Simulation summary

- rhombohedral Zn4HfLa2Ca [R-3m], +1% uniaxial strain along [0001]: GGA-PBE volume 23.7 Å³/atom
- monoclinic Sn4S3Se5 [Cm], -3% biaxial strain in the (010) plane: rev-vdW-DF2 volume 23.9 Å³/atom
- GeTi3O8 [P312], -3% uniaxial strain along [0001]: DFT-LDA (remark: doubtful) hole mass (harmonic mean over directions) 1.734 m_e
- trigonal AlCuIr [P3m1]: GGA-PBE density of states within about 0.2 eV of the Fermi level 0.435 states/eV per atom, mean Fermi velocity 5.655 10⁵ m/s
- tetragonal bismuth chromite [P4mm]: TPSS (remark: not the ground state) largest spin moment on one atom 2.695 μB [experiment: BiCrO3 (C2/c): ordered moment 2.55 μB (for Cr, by neutron diffraction)]
- hexagonal Co12Ta2P7 [P-6]: GGA-PBEsol density 9.311 g/cm³, mean distance to the nearest neighbour 2.191 Å, lattice constant a 8.735 Å, lattice constant c 3.471 Å, mean distance from the Ta site to its first shell of neighbours 2.813 Å
- hexagonal La2SSe2 [P-6m2], -1.5% biaxial strain in the (10-10) plane, other dimensions held: r²SCAN energy relative to the unstrained cell 5.714 meV/atom, mean in-plane stress, positive in tension -1.764 GPa
- AgCoGaF6 [P321]: PBE+U volume 13.4 Å³/atom